Simulation summary

formula & symmetry & case & lab value & method & strong-absorption onset (α = 10 μm⁻¹) [eV] & reflectance R at λ = 589 nm [%] & real part of the complex refractive index at 589 nm & extinction coefficient at 589 nm & real part of the complex refractive index at 193 nm & extinction coefficient at 193 nm \\
\hline
HfSn$_{3}$S$_{3}$Se$_{5}$ & P3m1, No. 156 & - & - & HSE06 hybrid DFT & 2.392 & 30.38 & 3.451 & 0.133 & 2.490 & 2.283 \\
Cu$_{2}$BaSiTe$_{4}$ & I222, No. 23 & - & - & r2SCAN meta-GGA & 2.147 & 30.23 & 3.379 & 0.444 & 1.512 & 2.042 \\
γ-germanium nitride & - & (110)-plane biaxial strain: -2.4% & unstrained Ge3N4 (Fd-3m): refractive index = 2.4 (Brillouin scattering combined with laser ultrasonics) & mBJ & 5.518 & 15.40 & 2.292 & 0.000 & 2.945 & 0.453 \\
magnesium boron nitride & P4/mmm, No. 123 & (001)-plane biaxial strain: -1% & - & r2SCAN meta-GGA & 3.845 & 13.55 & 2.156 & 0.128 & 2.310 & 0.717 \\
Y$_{2}$Ba$_{2}$O$_{5}$ & C2/m, No. 12 & lattice fixed to that of Ba$_{2}$Sc$_{2}$O$_{5}$ & - & r2SCAN meta-GGA & 4.965 & 11.74 & 2.042 & 0.000 & 2.481 & 0.665 \\
MgZnGa4O8 & Amm2 & - & Zn0.5Mg0.5Ga2O4 (alloy, spinel, Fd-3m): refractive index = 2.013 (single crystal, at 300 nm, ellipsometry) & HSE06 hybrid DFT & 5.523 & 9.857 & 1.915 & 0.000 & 2.192 & 0.268 \\
Ca3CdS4 & Pmmm & - & - & HSE06 hybrid DFT & 4.253 & 15.86 & 2.324 & 0.000 & 2.683 & 1.405 \\
yttrium(III) selenide & P$\bar{3}$m1, No. 164 & strained +1.5% in shear between [1$\bar{1}$00] and [0001] & - & DFT (PBEsol) & 2.145 & 33.90 & 3.733 & 0.435 & 1.586 & 2.207 \\
potassium hexabromostannate & I4/m, No. 87 & lattice fixed to that of K$_{2}$GeBr$_{6}$ & - & HSE06 hybrid DFT & 3.763 & 9.727 & 1.907 & 0.000 & 2.804 & 0.380 \\
cubic ScK$_{3}$F$_{6}$ & - & - & - & DFT (PBEsol) & 7.454 & 3.616 & 1.470 & 0.000 & 1.703 & 0.012 \\
Sn3P4 & P-43m & +1.6% biaxial strain in the (111) plane, other dimensions held & - & HSE06 hybrid DFT & 2.196 & 35.02 & 3.861 & 0.372 & 1.529 & 2.602 \\
gallium dibromide & C2/m, No. 12 & pressurized to 6 GPa & - & SOGGA11 & 3.378 & 17.17 & 2.415 & 0.000 & 2.137 & 1.236 \\